Q: What does SevenNet-0 (machine-learned potential) give for CdZnGa4O8 (space group C2/m) (+0.5% biaxial strain in the (001) plane)?
A: The volume per atom is 11.4 Å^3/atom.

Task: estimate the RPBE result for HfMoN2 (space group P-6m2).
Answer: volume per atom 11.0 Å^3/atom

Task: estimate the rev-vdW-DF2 result for ZnPbTe2 (space group P-6m2).
Answer: volume per atom 38.3 Å^3/atom

Q: What does rev-vdW-DF2 give for SnGeO2 (space group Cm)?
A: The volume per atom is 16.6 Å^3/atom.

Q: What does MACE-MPA-0 (machine-learned potential) give for AlFeBi2O6 (space group R3) (+0.75% [0001] uniaxial strain) (remark: not the ground state)?
A: The volume per atom is 12.4 Å^3/atom.

Task: estimate the PBE result for Ti2FeS3Se (space group Cm).
Answer: volume per atom 16.0 Å^3/atom

Task: estimate the PBE result for MnAs2O6 (space group P-31m) (-1.6% [11-20] uniaxial strain).
Answer: volume per atom 10.8 Å^3/atom

Q: What does PBEsol give for CoAu2AgSn4 (space group P2/m) (-1% uniaxial strain along [010])?
A: The volume per atom is 20.6 Å^3/atom.

Task: estimate the MACE-MPA-0+D3(BJ) (machine-learned potential) result for SbSeBr (space group Pnma).
Answer: volume per atom 29.7 Å^3/atom

Q: What does MACE-MPA-0 (machine-learned potential) give for NiIrSi4 (space group P4/mmm)?
A: The volume per atom is 14.5 Å^3/atom.

Task: estimate the rev-vdW-DF2 result for Pb7GeO8 (space group Cm).
Answer: volume per atom 18.6 Å^3/atom

Q: What does PBE give for NbTaC2 (space group R-3m) (under biaxial strain of +3.6% in the (0001) plane)?
A: The volume per atom is 11.8 Å^3/atom.

Q: What does LDA give for CaSrF4 (space group Fd-3m)?
A: The volume per atom is 14.0 Å^3/atom.

Q: What does PBEsol give for orthorhombic MgSiN2 (space group Pna21) (+1% biaxial strain in the (010) plane)?
A: The volume per atom is 10.8 Å^3/atom.

Task: estimate the GFN1-xTB (tight binding) result for WSSe (space group P-6m2).
Answer: volume per atom 17.9 Å^3/atom

Q: What does MACE-MPA-0+D3(BJ) (machine-learned potential) give for KLaHf2O6 (space group I-42m) (+3% uniaxial strain along [001])?
A: The volume per atom is 13.7 Å^3/atom.

Task: estimate the PBE+D3(BJ) result for ZrTe2 (space group P-3m1) (under biaxial strain of -1% in the (0001) plane).
Answer: volume per atom 27.6 Å^3/atom

Q: What does PBEsol give for ZnPbS2 (space group Cm) (under biaxial strain of -0.75% in the (010) plane)?
A: The volume per atom is 23.8 Å^3/atom.

Task: estimate the PBEsol result for NbTiAl10 (space group R-3).
Answer: volume per atom 16.0 Å^3/atom

Task: estimate the revPBE result for fluorite-type PtSn2 (space group Fm-3m).
Answer: volume per atom 23.7 Å^3/atom
As measured, it has a volume of 22.19 Å³/atom (diffraction).

Q: What does PBEsol give for TiHfPb2O6 (space group P4mm) (+0.5% [001] uniaxial strain)?
A: The volume per atom is 13.3 Å^3/atom.

Task: estimate the revPBE result for ScN (space group P63/mmc) (at p = 10 GPa).
Answer: volume per atom 12.9 Å^3/atom
Experimentally, ScN (Fm-3m) at ambient pressure has a volume of 10.94 Å³/atom (diffraction).

Task: estimate the MACE-MPA-0 (machine-learned potential) result for MgZnO2 (space group Cm).
Answer: volume per atom 12.3 Å^3/atom

Task: estimate the rev-vdW-DF2 result for PbSn2O3 (space group P4/nmm) (-0.75% uniaxial strain along [001]).
Answer: volume per atom 18.7 Å^3/atom

Q: What does PBEsol give for Na2LiNi3O6 (space group P-1)?
A: The volume per atom is 9.3 Å^3/atom.

Q: What does LDA give for simple cubic Sn?
A: The volume per atom is 27.2 Å^3/atom.
As measured, Sn (I41/amd) has a volume of 27.06 Å³/atom (298 K, diffraction).

Task: estimate the PET-OMAD-S (machine-learned potential) result for PbHfO2S (space group P4/mmm) (at 5 GPa).
Answer: volume per atom 16.4 Å^3/atom

Q: What does PET-OMat-S (machine-learned potential) give for cubic CoSe2 (space group Pa-3)?
A: The volume per atom is 16.8 Å^3/atom.
As measured, it has a volume of 16.76 Å³/atom (diffraction).

Task: estimate the PBE+U result for Cr2Na2O3F2 (space group C2/m).
Answer: volume per atom 13.1 Å^3/atom

Task: estimate the PET-MAD-S 1.6+D3(BJ) (machine-learned potential) result for HfNF (space group F-43m).
Answer: volume per atom 11.2 Å^3/atom

Task: estimate the LDA result for InGa3N4 (space group P-43m).
Answer: volume per atom 12.0 Å^3/atom

Task: estimate the PBEsol result for Cr4FeMnS8 (space group F-43m) (remark: not the ground state).
Answer: volume per atom 17.2 Å^3/atom